First-principles data

Q: What does HSE06 give for cubic RuPdP [#216]?
A: The electronic DOS in a window of about ±0.2 eV centered on the Fermi energy is 0.303 states/eV per atom and the mean Fermi speed is 9.195 10⁵ m/s.

Task: estimate the GAM result for tetragonal ZnInN [#129].
Answer: electronic DOS in a window of about ±0.4 eV centered on the Fermi energy 0.446 states/eV per atom

Q: What does MS-PBEl give for neutral Mo_W (next to 8 W) in tetragonal TaW5Mo2 [#139] (vs. pure elements, 32 atoms/cell) (remark: doubtful: it includes the strain energy of another functional's geometry)?
A: The formation energy E_f is 0.01 eV.

Q: What does HSE06 give for neutral In_Ga (site 1 of 4) in monoclinic InGa4AlSb6 [#6] (cell size N_atoms = 24)?
A: The calculated widest band gap in the vicinity of the Fermi level is 0.728 eV and the calculated occupied-unoccupied gap is 0.728 eV.

Q: What does PET-MAD-S 1.6 (machine-learned potential) give for the (11-20) surface of Mg2Cd3Se3Te2 [R3m] (6.6 Å film)?
A: The surface energy per unit area is 0.39 J m-2.

Task: estimate the HSE06 result for a monoclinic In2TiF6(010) slab [#12] (7.5 Å thin film).
Answer: ionization potential 6.70 eV

Q: What does PBEsol give for the (010) surface of MgBe2S3 [Cc] (10.9 Å film)?
A: The ionization potential is 6.13 eV.

Q: What does LDA give for trigonal In2GaAl3As6 [#157]?
A: The calculated widest band gap in the vicinity of the Fermi level is 0.573 eV and the calculated occupied-unoccupied gap is 0.573 eV.

Task: estimate the HSE06 result for trigonal ordered Hf0.5Zr0.5As0.5P0.5 [#164].
Answer: electronic DOS in a window of about ±0.2 eV centered on the Fermi energy 0.212 states/eV per atom

Q: What does r²SCAN give for Y_La in hexagonal La3IrIn3Sn2 [#189] (11.1% Y-doped)?
A: The lattice constant a is 7.757 Å, the unit-cell edge length c is 4.587 Å, the average of the 11 shortest interatomic distances from the doping site is 3.397 Å and the ΔV/V (per-atom volumes) is -1.123 %.

Task: estimate the LDA result for monoclinic Y4SiAsS2 [#10] (remark: doubtful).
Answer: electronic DOS in a window of about ±0.4 eV centered on the Fermi energy 0.237 states/eV per atom

Task: estimate the r2SCAN+rVV10+SOC result for orthorhombic Nb3SiN [#63].
Answer: calculated VBM–CBM gap 0.00 eV

Task: estimate the HSE06 result for Se substituting for O (next to 1 O) in LuO2 [C2/m] (1 in 16).
Answer: lattice constant a 6.871 Å, unit cell dimension b 3.634 Å, unit-cell edge length c 6.234 Å, avg. dopant–NN distance 1.771 Å and ΔV/V (per-atom volumes) 5.795 %

Q: What does WC give for a tetragonal SrCa2Au3(101) slab [#123] (10.3 Å thin film)?
A: The electronic DOS in a window of about ±0.2 eV centered on the Fermi energy is 0.565 states/eV per atom.

Q: What does optB88-vdW give for NbMo2Pt2Si6 [Cm]?
A: The electronic DOS in a window of about ±0.4 eV centered on the Fermi energy is 0.509 states/eV per atom.

Q: What does rMS-RPBEl give for a rhombohedral BaZn2Al(11-20) slab [#160] (4.3 Å thin film) (remark: doubtful)?
A: The electronic DOS in a window of about ±0.2 eV centered on the Fermi energy is 0.801 states/eV per atom.

Q: What does PBEsol give for hexagonal Sc3PtGa5 [#189] (remark: without LO-TO splitting)?
A: The top zone-centre optical mode is 250 cm-1.

Task: estimate the HSE06 result for Ni3PtSi4Ge4 [I4/mmm].
Answer: electronic DOS in a window of about ±0.4 eV centered on the Fermi energy 0.256 states/eV per atom

Task: estimate the HSE06 result for triclinic Cu3Mo2O9 [#2].
Answer: calculated widest band gap in the vicinity of the Fermi level 3.140 eV, calculated occupied-unoccupied gap 3.140 eV and maximum site-projected spin moment 0.760 μB
In experiments on Cu3Mo2O9 (monoclinic P2_1/m, P21/m), the ordered moment is 0.5 μB (for Cu, 1.6 K, neutron powder diffraction).

Task: estimate the PBEsol result for neutral V_B in rhombohedral Al6BAs7 [#160] (vs. pure elements, 56 atoms/cell) (remark: doubtful: the cell isn't fully relaxed).
Answer: formation energy E_f 0.19 eV

Task: estimate the HSE06 result for the (100) surface of BaMgBiH [P4/nmm] (9.4 Å film).
Answer: distance between the top and bottom atomic planes of the slab 7.210 Å and min. internuclear distance 2.496 Å

Task: estimate the PET-OMat-S (machine-learned potential) result for monoclinic Pd3Se4 [#12].
Answer: atomic volume 20.0 Å³ per atom

Task: estimate the r²SCAN result for P_Si (site 1 of 8) in rhombohedral GeSi8C [#160] (1 out of 32).
Answer: electronic DOS in a window of about ±0.4 eV centered on the Fermi energy 0.068 states/eV per atom

Q: What does rVV10 give for In substituting for Ta (site 1 of 2) in 4Hb-TaSe2 [P63/mmc] (1 in 16) (remark: doubtful: the cells may differ in a second way, such as a distortion that only some of them made, so their differences needn't come from the stated change)?
A: The ΔE_sub is 2.02 eV.

Q: What does r²SCAN give for a ZrNiGe half-Heusler(110) slab (8.2 Å thin film)?
A: The mean NN distance is 2.443 Å, the distance between the top and bottom atomic planes of the slab is 6.214 Å and the min. internuclear distance is 2.398 Å.

Q: What does r²SCAN give for a neutral O vacancy in Ag2HgO4 [I41/a] (28-atom cell)?
A: The mean outward relaxation of the nearest neighbours around the defect is -0.177 Å and the maximum atomic displacement in the host lattice is 0.338 Å.

Task: estimate the PBEsol result for Ir_Si (4-fold site) in benitoite-type BaSi4O9 (1 out of 8).
Answer: ΔE_sub 8.73 eV

Q: What does PBEsol give for a monoclinic ordered Mg0.5Hg0.5S(010) slab [#8] (6.2 Å thin film)?
A: The calculated minimum direct energy gap is 1.879 eV.

Task: estimate the HISS result for Co_Ir in trigonal Mg3Y3Ir2Al [#157] (1 out of 6).
Answer: electronic DOS in a window of about ±0.4 eV centered on the Fermi energy 0.488 states/eV per atom

Task: estimate the r²SCAN result for neutral Cu_As in rhombohedral K3Cu3As2 [#166] (cell size N_atoms = 32).
Answer: mean outward relaxation of the nearest neighbours around the defect 0.077 Å and maximum atomic displacement in the host lattice 0.468 Å

Q: What does r2SCAN+D3(BJ)-ATM give for a tetragonal La2ScTe2S2(100) slab [#139] (11.9 Å thin film)?
A: The surface energy per unit area is 0.65 J m-2.

Q: What does r²SCAN give for P_N in cubic Ca3MgN [#221] (1 out of 7)?
A: The lattice constant a is 5.077 Å, the average of the 6 shortest interatomic distances from the doping site is 2.787 Å and the ΔV/V (per-atom volumes) is 4.707 %.